DFT results

Experiment gives unstrained SiO2 (C2221) a volume of 15.08 Å³/atom (diffraction). According to CHGNet 0.3.0 (machine-learned potential), orthorhombic tridymite (SiO2) (C2221) (+4.5% uniaxial strain along [010]) has an atomic volume of 16.3 Å³/atom.
At the PBEsol level, LaFeS3 (Pm-3m) shows an atomic volume of 18.3 Å³/atom.
According to GFN1-xTB (tight binding), Ga5As4Sb (R3m) (-1.2% uniaxial strain along [0001]) has an atomic volume of 24.9 Å³/atom.
At the MACE-MPA-0 (machine-learned potential) level, BaSrHfNbO6 (F-43m) shows an atomic volume of 14.3 Å³/atom.
According to PBEsol, the cobalt platinum silicide CoPtSi2 (P4/mmm) has an atomic volume of 12.3 Å³/atom.
At the rev-vdW-DF2 level, PbSb2S2Te2 (R3m) shows an atomic volume of 28.0 Å³/atom.
According to PBE, Ge6SSe2Te3 (C2/m) (at 6 GPa) has an atomic volume of 22.3 Å³/atom.
At the PBE+D3(BJ) level, Mo2S3Se (Pmn21) shows an atomic volume of 17.9 Å³/atom.
According to MACE-MPA-0 (machine-learned potential), the zirconium titanium nitride ZrTiN2 (P2/m) (+2.4% uniaxial strain along [001]) has an atomic volume of 11.1 Å³/atom.
At the SevenNet-0 (machine-learned potential) level, intermetallic RuCoNi2Al5 (Pmm2) (at 16 GPa) shows an atomic volume of 13.4 Å³/atom.
At the MACE-MPA-0 (machine-learned potential) level, the tantalum cobalt germanide TaCo6Ge6 (P6/mmm) shows an atomic volume of 13.0 Å³/atom.
According to LAK, the potassium scandium tin oxide KScSn2O6 (Pmm2) has an atomic volume of 13.8 Å³/atom.
At the PET-OMat-S+D3(BJ) (machine-learned potential) level, In3GaP3As (Pmm2) (-1.2% biaxial strain in the (001) plane) shows an atomic volume of 24.5 Å³/atom.
At the PET-OMAD-S (machine-learned potential) level, Sn2CSe6 (C222) (at 3 GPa) shows an atomic volume of 29.8 Å³/atom.
At the r2SCAN level, famatinite-type Cu3AsSe4 (+1% biaxial strain in the (001) plane) shows an atomic volume of 21.6 Å³/atom.
According to MACE-MPA-0 (machine-learned potential), Ge2Si3C3Sn2 (R3m) has an atomic volume of 16.6 Å³/atom.